TaNbCo6 (space group Fm-3m, cubic), +3% equibiaxial strain in (110) | GGA-PBEsol | volume 12 Å³/atom
Heusler ScCu2In, -2% equibiaxial strain in (001) | GGA-PBEsol | volume 16 Å³/atom [lab value: unstrained ScCu2In (Fm-3m): volume 16.09 Å³/atom (diffraction)]
ScGa2AlN4 (space group Pmm2), +3% uniaxial strain along [100] | SevenNet-l3i5 (machine-learned potential) | volume 12 Å³/atom
SnBr3 (space group C2/m, monoclinic) | rVV10 | volume 39 Å³/atom
Al4S4TeSe (space group Cm) | DFT-LDA | volume 21 Å³/atom
PdSb2 (space group Pnnm), -1.2% uniaxial strain along [010] | optB86b-vdW | volume 24 Å³/atom [lab value: unstrained PdSb2 (Pa-3): volume 22.51 Å³/atom (diffraction)]
GeS2 (space group I-42d, tetragonal), -1.5% equibiaxial strain in (001) | DFT-LDA (remark: doubtful: it relaxed to a cell whose proportions differ from the given one's by over 8%) | volume 21 Å³/atom [lab value: unstrained GeS2 (I-42d): volume 22.88 Å³/atom (diffraction)]
ZrSn2S2Se4 (space group C2/m), at 2 GPa | r2SCAN+rVV10+SOC | volume 24 Å³/atom
Fr5CuO2Te (space group P4/mmm), -2% biaxial strain in the (110) plane | PET-MAD-S 1.6 (machine-learned potential) | volume 38 Å³/atom
Ti4N2PAs (space group P-6m2, hexagonal) | GGA-PBEsol | volume 12 Å³/atom
Ba3Ti2S7 (space group I4/mmm, tetragonal) | HSE06 hybrid DFT | volume 24 Å³/atom
moissanite-6H (SiC), +1.6% equibiaxial strain in (0001) | GGA-PBEsol | volume 11 Å³/atom [lab value: unstrained SiC (6-layer polytype, P63mc): volume 10.36 Å³/atom (diffraction)]
Cu2Sc2STe3 (space group C2), +0.5% biaxial strain in the (100) plane | DFT-LDA | volume 22 Å³/atom
CdYSn2 (space group P4/mmm, tetragonal) | SCAN | volume 24 Å³/atom
CdPb3SSeTe2 (space group Cm, monoclinic) | PET-MAD-S 1.6 (machine-learned potential) | volume 32 Å³/atom
AuAgSn (space group Imm2) | GGA-PBEsol | volume 21 Å³/atom
L12 TaAl3 | AM05 | volume 16 Å³/atom [lab value: TaAl3 (I4/mmm): volume 15.75 Å³/atom (293 K, diffraction)]
KLiB2O4 (space group I-4) | r2SCAN+D3(BJ)-ATM | volume 9 Å³/atom
CaTe (space group F-43m, cubic), pressurized to 1.5 GPa | r2SCAN+rVV10 | volume 42 Å³/atom [lab value: CaTe (Fm-3m) at ambient pressure: volume 31.93 Å³/atom (diffraction)]
Rh5Pt (space group P4/mmm, tetragonal) | MS-PBEl | volume 14 Å³/atom
β-Y2Si2O7 (space group C2/m) | GGA-PBEsol | volume 13 Å³/atom [lab value: volume 12.91 Å³/atom (100 K, diffraction)]
LaPdSb (space group F-43m) | r2SCAN meta-GGA | volume 27 Å³/atom
In4AlPSb4 (space group R3m, rhombohedral) | GGA-PBEsol | volume 32 Å³/atom
Rh2PdZn3 (space group P4/mmm, tetragonal), pressurized to 12 GPa | GGA-PBEsol | volume 13 Å³/atom